DFT results

Calculations on Sn4ZnPt2 in R-3m with DFT (r2SCAN) yield a mean atomic volume of 21.8 Å³/atom.

With PET-OMat-S (machine-learned potential), we obtain for In2CuPd in P-6m2 a bulk modulus K of 93 GPa.

With DFT (PBEsol), we obtain for ordered InP0.125As0.5Sb0.375 in R3m a formation energy from the elements of -0.12 eV atom⁻¹.

With DFT (r2SCAN), we obtain for Sc2YGe4 in Immm a cell parameter a of 3.880 Å, a lattice constant b of 4.071 Å, a unit-cell parameter c of 17.69 Å, a ρ of 5.577 g cm⁻³ and a mean NN distance of 2.656 Å.

Calculations on Cd3Se2Te in P3m1 with OFR2 yield a m_h* (harmonic average over directions) of 0.178 m_e.

With DFT (PBEsol), we obtain for CsPbSb in P63mc a lowest optical-branch frequency at the BZ center (negative for an imaginary mode) of 25.65 cm⁻¹.

With DFT (r2SCAN), we obtain for CaHg2Ge in Fm-3m a mean atomic volume of 23.2 Å³/atom.

Calculations on BaAgPO4 in I-4 with DFT (PBEsol) yield a theoretical smallest valence-to-conduction band gap at the same k-point of 2.713 eV.

Calculations on Pd3NiGe4 in Pm with DFT (r2SCAN) yield a ρ of 8.973 g cm⁻³, a mean NN distance of 2.445 Å, a cell parameter a of 5.647 Å, a lattice constant b of 3.553 Å, a unit-cell parameter c of 6.167 Å and a conventional-cell β of 90.06 °.

Calculations on CsKMoOF5 in Imm2 (-2% biaxial strain in the (010) plane) with DFT (r2SCAN) yield a magnetic moment per atom of 0.11 μB/atom.

Calculations on Zn3Sb2 in C2/m (-1.2% biaxial strain in the (010) plane) with DFT (r2SCAN) yield a mean atomic volume of 24.9 Å³/atom.

Calculations on Cs2GeBr4 in I4/mmm with DFT (LDA) yield a theoretical smallest valence-to-conduction band gap at the same k-point of 1.126 eV.

Calculations on Ag3TeSe4 in Imma with DFT (r2SCAN) yield a density of states within about 0.4 eV of the Fermi energy of 0.442 states/eV per atom and a ΔE relative to the C2/m ordered structure (42% unlike pairs) of -10.68 meV per atom.

Calculations on ReNb in Cmmm with DFT (r2SCAN) yield a density of states within about 0.2 eV of the Fermi energy of 0.528 states/eV per atom and a mean carrier speed at the Fermi energy of 7.477 10⁵ m/s.

Calculations on V2CuO6 in P-1 with N12-SX yield a theoretical energy gap of 3.50 eV.

Calculations on Au2Ni in C2/m with EAM (force field) yield a lowest optical-branch frequency at the BZ center (negative for an imaginary mode) of 49.91 cm⁻¹.

Calculations on Zn4NaAs3 in P4/mmm with DFT (r2SCAN) yield a mean atomic volume of 20.7 Å³/atom. In the lab, Zn4NaAs3 (R-3m) shows a volume of 20.61 Å³/atom (200 K, diffraction).

Calculations on PdNb2Te6 in C2/m with rVV10 yield a density of states within about 0.2 eV of the Fermi energy of 0.306 states/eV per atom.

With DFT (r2SCAN), we obtain for LiAlO2 in Aem2 a ΔE relative to the I-42d configuration of 94.88 meV per atom.

Calculations on La5CdS8 in I-4 with r2SCAN+SOC yield a formation energy from the elements of -2.24 eV atom⁻¹.

Calculations on MnCaPH in P6_3mc with MACE-MPA-0 (machine-learned potential) (remark: not the ground state) yield a mean atomic volume of 16.8 Å³/atom.

With DFT (LDA), we obtain for CoGaGe in P4/nmm (-2.4% biaxial strain in the (001) plane) (remark: doubtful: the smearing may have much effect on the result) a magnetic moment per atom of 0.00 μB/atom.

With HSE06+D3, we obtain for C4H20Cl6Ir2O6 in P-1 (-3% [100] uniaxial strain) a mean atomic volume of 10.9 Å³/atom.

With DFT (PBEsol), we obtain for ZnCd5Se4Te2 in P3m1 a lowest optical-branch frequency at the BZ center (negative for an imaginary mode) of 17.03 cm⁻¹.

Calculations on NiCu2O2 in C2/c (up-up-down-down spin configuration) with DFT (PBEsol) yield a maximum site-projected spin moment of 1.283 μ_B and an energy measured from the state obtained with initially parallel spins of 16.82 meV per Ni atom.

With Hartree-Fock, we obtain for ScGaIn4As6 in Pmm2 a theoretical smallest valence-to-conduction band gap at the same k-point of 6.443 eV.

Calculations on Mg2PbSe2Te in Immm with GLLB-SC yield a conduction-band effective mass of 0.36 m_e.

With rev-vdW-DF2, we obtain for AuAgS2 in C2/m ((010) in-plane biaxial strain of +2.25%) a mean atomic volume of 21.0 Å³/atom.

With r2SCANh, we obtain for HgCu2SiS2TeSe in P1 ((001) in-plane biaxial strain of -4.5%) a theoretical energy gap of 1.34 eV.

With DFT (LDA), we obtain for CoRu3WSi5 in P4mm ((001) in-plane biaxial strain of +2.4%) a density of states within about 0.2 eV of the Fermi energy of 0.487 states/eV per atom.

With hybrid DFT (HSE06), we obtain for Tl4SSe in C2/m a density of states within about 0.2 eV of the Fermi energy of 0.041 states/eV per atom.

Calculations on monoclinic In2Ge2O7 with PBEsol+D3(BJ) yield a conduction-band effective mass of 0.24 m_e.